formula	symmetry	case	lab value	theory	result
orthorhombic Al1 B6 Lu2	Pmma	-	-	DFT (PBE)	bulk modulus B_0 181 GPa
tetragonal Ca2 Eu1 O1 Pb1	P4/mmm	-	-	r²SCAN+rVV10	formation enthalpy -1.8 eV atom⁻¹
NaPo	P63/mmc	-	-	r²SCAN+rVV10	magnetic moment per atom 0.0 Bohr magnetons per atom
tetragonal Fe1 Mn2 Se4	I4̄2m	-	-	DFT (r2SCAN)	magnetic moment per atom 0.6 Bohr magnetons per atom
tetragonal F1 K2 O3 Ta1	I4mm	-	-	hybrid DFT (HSE06)	calculated bandgap 3.8 eV
monoclinic Cs2 Ho1 Na1 S3	C2/m	-	-	DFT (r2SCAN)	density 3.70 g cm⁻³; ΔE vs. competing phases 111 meV/atom
cubic Bi4 Pt3 Th3	I4̄3d	-	-	hybrid DFT (HSE06)	calculated bandgap 1.1 eV
tetragonal Br1 Fe1 O3 Sr2	P4/nmm	-	-	DFT (PBE)	density 4.66 g cm⁻³; ΔE vs. competing phases -12 meV/atom; crystal binding energy relative to isolated atoms 4.90 eV atom⁻¹
spinel MnFe₂O₄	-	transition: Curie	Curie-Weiss temperature 580 K (spinel, polycrystal, magnetic susceptibility)	PBE+U linear response	Curie-Weiss temperature from linear response -758 K; spin-wave bandwidth (linear response) 102 meV; spin stiffness D from linear-response theory 331 meV Å²
hexagonal O7 P2 Si1	P6₃/m	-	-	DFT (r2SCAN)	formation enthalpy -2.5 eV atom⁻¹
orthorhombic Cr1 Mn1 S2	Pnnm	-	-	DFT (r2SCAN)	formation enthalpy -1.0 eV atom⁻¹
EuOBr	P4/nmm	-	-	the Hubbard-I limit (on PBEsol, with multiplets scaled to measurement)	charge transfer energy Δ_CT from the occupied bands to the 4f shell 2.9 eV; lanthanide valence in the Hubbard-I approximation 3
cubic Cd1 In1 Ni2	Fm3̄m	-	-	DFT (r2SCAN)	density 9.63 g cm⁻³; crystal binding energy relative to isolated atoms 3.24 eV atom⁻¹; total DOS at the Fermi energy 0.53 per eV per atom
orthorhombic Au2 Ge1 La2 Zn1	Pmmn	spin-restricted	-	DFT (r2SCAN)	density 9.39 g cm⁻³; crystal binding energy relative to isolated atoms 4.19 eV atom⁻¹; total DOS at the Fermi energy 0.373 per eV per atom
rhombohedral Ag3 Br1 Te1	R32	-	-	r²SCAN+rVV10	density 6.56 g cm⁻³; crystal binding energy relative to isolated atoms 2.84 eV atom⁻¹
ThHfTe5	P21/m	-	-	r²SCAN+rVV10	magnetic moment per atom 0.0 Bohr magnetons per atom